formula, space group, case, theory, cell volume per atom [A^3/atom], experiment
baddeleyite-type NbNO, P2₁/c, +1.5% biaxial strain in the (010) plane, PBEsol, 11, unstrained NbNO (P21/c): volume = 10.65 Å³/atom (diffraction)
calcium telluride, P6₃/mmc, -, LDA, 30, CaTe (Fm-3m): volume = 31.93 Å³/atom (diffraction)
TaTiSi4, Cm, -, r²SCAN, 16, -
Pd2Ag2Ga, Fmmm, -, r²SCAN, 16, -
MgSn4Se5, R-3m, +0.5% biaxial strain in the (0001) plane, PBEsol, 25, -
VZr2CN2, Imm2, -, PBEsol, 11, -
bismuth(III) sulfide, C2/c, -, LDA, 27, Bi2S3 (Pnma): volume = 25.35 Å³/atom (diffraction)
aluminum oxide, P6₃/mmc, at 4 GPa, AM05, 9, Al2O3 (R-3c) at ambient pressure: volume = 8.47 Å³/atom (diffraction)
HfTiAl6, P-6m2, -, PET-OMat-S (machine-learned potential), 17, -
Li2Nb2Se3S, P3m1, -, MACE-MPA-0 (machine-learned potential), 18, -
LaCo₂Ge₂, I4/mmm, -, MACE-MPA-0 (machine-learned potential), 17, -
Ni₃ZnSi₂, P6/mmm, -, LDA, 12, -
CuAuBi3, P21/m, -, HISS, 26, -
TiTa₃, Immm, at 8 GPa, HSE06, 17, -
hcp magnesium, P6₃/mmc, -, PBEsol, 22, volume = 23.79 Å³/atom (diffraction)
SrCuGe2, R-3m, -, r²SCAN, 21, -
Zr2TiHfO8, C222, -, r²SCAN, 14, -
B₆C, R3̄m, -, BEEF-vdW, 8, B6C (Cmcm): volume = 8.21 Å³/atom (diffraction)
Ti₂Si₃C₅, P3m1, -, PBEsol, 11, -
ScCoFeGe₂, I4̄m2, -1.5% biaxial strain in the (001) plane, r2SCAN+rVV10, 14, -
Nb₂H, C222, -, SCAN, 13, -
Ba2ZrTiN4, P4mm, -1.2% biaxial strain in the (001) plane, HSE06, 17, -
TeCl₃, Cm, at 6 GPa, r2SCAN+rVV10, 24, -
BeZn₃Te₄, P4̄m2, +2.4% biaxial strain in the (100) plane, SevenNet-l3i5 (machine-learned potential), 29, -
ordered Cd₀.₂₅Zn₀.₇₅S₀.₇₅Te₀.₂₅, Cm, +3% uniaxial strain along [100], WC, 23, -
ordered In₀.₂Al₀.₈As₀.₄Sb₀.₆, Cm, +2% uniaxial strain along [010], HSE06, 28, -
Zr₈Pt₂AgAu, I4/mmm, -2.4% biaxial strain in the (100) plane, PBEsol, 20, -
Ag3Ga, P-6m2, -, LDA, 16, -
BaAg2Si2, I4/mmm, -, HSE06, 22, -
KSrSb, F4̄3m, -, MS2, 43, -
Ru₃Sb₂, P3̄m1, -, r²SCAN, 18, -
BaNi2P2, I4/mmm, at 1.5 GPa, r²SCAN, 18, -